r²SCAN run on CdZnSSe (Pmm2) finished: lattice parameter a = 4.029 Å, lattice parameter b = 4.079 Å, c lattice constant = 5.830 Å, density ρ = 5.006 g/cm^3, average nearest-neighbor distance = 2.436 Å, minimum distance from Se to its nearest neighbors = 2.457 Å
r²SCAN run on magnesium metasilicate ilmenite finished: lattice parameter a = 4.731 Å, c lattice constant = 13.56 Å, density ρ = 3.805 g/cm^3, average nearest-neighbor distance = 1.810 Å, minimum distance from Mg to its nearest neighbors = 1.992 Å, first-shell Mg bond distance (max.) = 2.171 Å [lab value: a = 4.729, c = 13.559 Å (diffraction), density 3.82 g/cm³ (ilmenite, single crystal)]
r2SCAN+D3(BJ) run on TiS2 (P63mc), +0.8% biaxial strain in the (0001) plane finished: lattice parameter a = 3.431 Å, c lattice constant = 11.56 Å, density ρ = 3.154 g/cm^3, average nearest-neighbor distance = 2.421 Å, minimum distance from S to its nearest neighbors = 2.420 Å, first-shell S bond distance (max.) = 2.424 Å [lab value: unstrained TiS2 (hexagonal, P-3m1): density 3.22 g/cm³]
HSE06 run on ordered Mg₀.₄Cd₀.₄Hg₀.₂Te (R3m) finished: lattice parameter a = 4.619 Å, c lattice constant = 56.34 Å, density ρ = 5.321 g/cm^3, average nearest-neighbor distance = 2.817 Å, minimum distance from Hg to its nearest neighbors = 2.835 Å, first-shell Hg bond distance (max.) = 2.837 Å
r²SCAN run on Ag1 Ba2 F1 O2 (R3̄m) finished: lattice parameter a = 4.185 Å, c lattice constant = 26.73 Å, density ρ = 5.328 g/cm^3, average nearest-neighbor distance = 2.347 Å
r²SCAN run on ordered Ga₀.₂₅Al₀.₇₅P₀.₅Sb₀.₅ (P4̄m2) finished: lattice parameter a = 4.120 Å, c lattice constant = 11.56 Å, density ρ = 3.861 g/cm^3, average nearest-neighbor distance = 2.492 Å, minimum distance from P to its nearest neighbors = 2.424 Å, first-shell P bond distance (max.) = 2.431 Å
r²SCAN run on Au1 Mg3 Pt2 (P4/mmm), under 3 GPa finished: lattice parameter a = 3.020 Å, c lattice constant = 10.34 Å, density ρ = 11.62 g/cm^3, average nearest-neighbor distance = 2.723 Å, mean distance d_avg of the 12 nearest atoms from the Mg site = 2.836 Å
r²SCAN run on Al3 B1 N2 P2 (P4̄m2) finished: lattice parameter a = 3.322 Å, c lattice constant = 9.335 Å, density ρ = 2.929 g/cm^3, average nearest-neighbor distance = 1.958 Å
r²SCAN run on SrMgPt2Sn (I-4m2) finished: lattice parameter a = 4.358 Å, c lattice constant = 11.70 Å, density ρ = 9.282 g/cm^3, average nearest-neighbor distance = 2.811 Å
r2SCAN+D3(BJ) run on Hf2 S3 Se3 Sn1 (P3m1), -3% biaxial strain parallel to (0001) finished: lattice parameter a = 3.590 Å, c lattice constant = 18.44 Å, density ρ = 6.525 g/cm^3, average nearest-neighbor distance = 2.581 Å, minimum distance from S to its nearest neighbors = 2.519 Å, first-shell S bond distance (max.) = 2.551 Å
r²SCAN run on NaHClBr (Cm) finished: lattice parameter a = 7.596 Å, lattice parameter b = 4.391 Å, c lattice constant = 6.671 Å, density ρ = 2.251 g/cm^3, average nearest-neighbor distance = 1.904 Å, conventional unit-cell parameter β = 112.5 deg
HSE06+D3 run on elemental fluorine (F) (P6₃/m), under 1 GPa (remark: doubtful: the pseudopotential, basis or grid may have caused an error) finished: lattice parameter a = 8.419 Å, c lattice constant = 3.001 Å, density ρ = 2.055 g/cm^3, relative change in volume ΔV/V0 = -12.50 % [lab value: F2 (solid) at ambient pressure: density 1.9 g/cm³]
r²SCAN run on Au3 Ni2 Ti3 (P6̄2m) finished: lattice parameter a = 6.765 Å, c lattice constant = 3.067 Å, density ρ = 11.64 g/cm^3, average nearest-neighbor distance = 2.572 Å
r2SCAN+D3(BJ) run on HfH2Se2 (C2/m) finished: lattice parameter a = 6.499 Å, lattice parameter b = 3.759 Å, c lattice constant = 8.675 Å, density ρ = 5.305 g/cm^3, average nearest-neighbor distance = 1.899 Å, average bond length from Se to its 4 closest atoms = 2.785 Å
r²SCAN run on ordered AlP₀.₅Sb₀.₅ (Pmc2₁), ε_[001] = +1.2%, uniaxial finished: lattice parameter a = 4.093 Å, lattice parameter b = 7.098 Å, c lattice constant = 6.835 Å, density ρ = 3.457 g/cm^3, average nearest-neighbor distance = 2.457 Å, minimum distance from P to its nearest neighbors = 2.386 Å
r²SCAN run on In3N2As (P3m1) finished: lattice parameter a = 3.742 Å, c lattice constant = 9.540 Å, density ρ = 6.422 g/cm^3, average nearest-neighbor distance = 2.239 Å
r²SCAN run on LiNbO3-type zinc metagermanate (R3c) finished: lattice parameter a = 5.016 Å, c lattice constant = 13.05 Å, density ρ = 6.516 g/cm^3, average nearest-neighbor distance = 1.892 Å, average bond length from Ge to its 6 closest atoms = 1.911 Å
r²SCAN run on Nb6Cr (C2/m), -1% uniaxial strain along [100] finished: lattice parameter a = 10.13 Å, lattice parameter b = 3.245 Å, c lattice constant = 7.375 Å, density ρ = 8.469 g/cm^3, average nearest-neighbor distance = 2.722 Å, minimum distance from Nb to its nearest neighbors = 2.673 Å
r²SCAN run on ordered Mg₀.₂₅Zn₀.₇₅ZrRh (I4mm), ε_[001] = -1.6%, uniaxial finished: lattice parameter a = 4.640 Å, c lattice constant = 18.49 Å, density ρ = 8.319 g/cm^3, average nearest-neighbor distance = 2.715 Å, minimum distance from Zr to its nearest neighbors = 2.739 Å, first-shell Zr bond distance (max.) = 3.551 Å
HSE06 run on LaAlTe2 (Pm), -3.6% uniaxial strain along [001] finished: lattice parameter a = 4.489 Å, lattice parameter b = 4.452 Å, c lattice constant = 6.093 Å, density ρ = 6.092 g/cm^3, average nearest-neighbor distance = 2.838 Å, minimum distance from Al to its nearest neighbors = 2.646 Å
r²SCAN run on Br4 In3 Tl1 (Cmmm) finished: lattice parameter a = 9.390 Å, lattice parameter b = 13.29 Å, c lattice constant = 4.699 Å, density ρ = 4.920 g/cm^3, average nearest-neighbor distance = 3.316 Å
r2SCAN+D3(BJ) run on R-12 (CCl₂F₂) (Fdd2), under 1.5 GPa finished: lattice parameter a = 9.792 Å, lattice parameter b = 14.24 Å, c lattice constant = 4.945 Å, density ρ = 2.329 g/cm^3, average nearest-neighbor distance = 1.503 Å, minimum distance from F to its nearest neighbors = 1.335 Å [lab value: CCl2F2 (Fdd2): a = 10.168, b = 14.964, c = 5.1 Å (1.5 K, powder neutron diffraction, on the paper's own axes)]
PBEsol run on Fe2 Mn1 Ni1 (I4/mmm), -1% biaxial strain parallel to (001) (remark: doubtful) finished: lattice parameter a = 3.420 Å, c lattice constant = 7.219 Å, density ρ = 8.862 g/cm^3, average nearest-neighbor distance = 2.418 Å, minimum distance from Fe to its nearest neighbors = 2.418 Å, first-shell Fe bond distance (max.) = 2.486 Å
r²SCAN run on AgAl (P4/nmm) finished: lattice parameter a = 3.453 Å, c lattice constant = 5.536 Å, density ρ = 6.786 g/cm^3, average nearest-neighbor distance = 2.722 Å, average bond length from Ag to its 6 closest atoms = 2.750 Å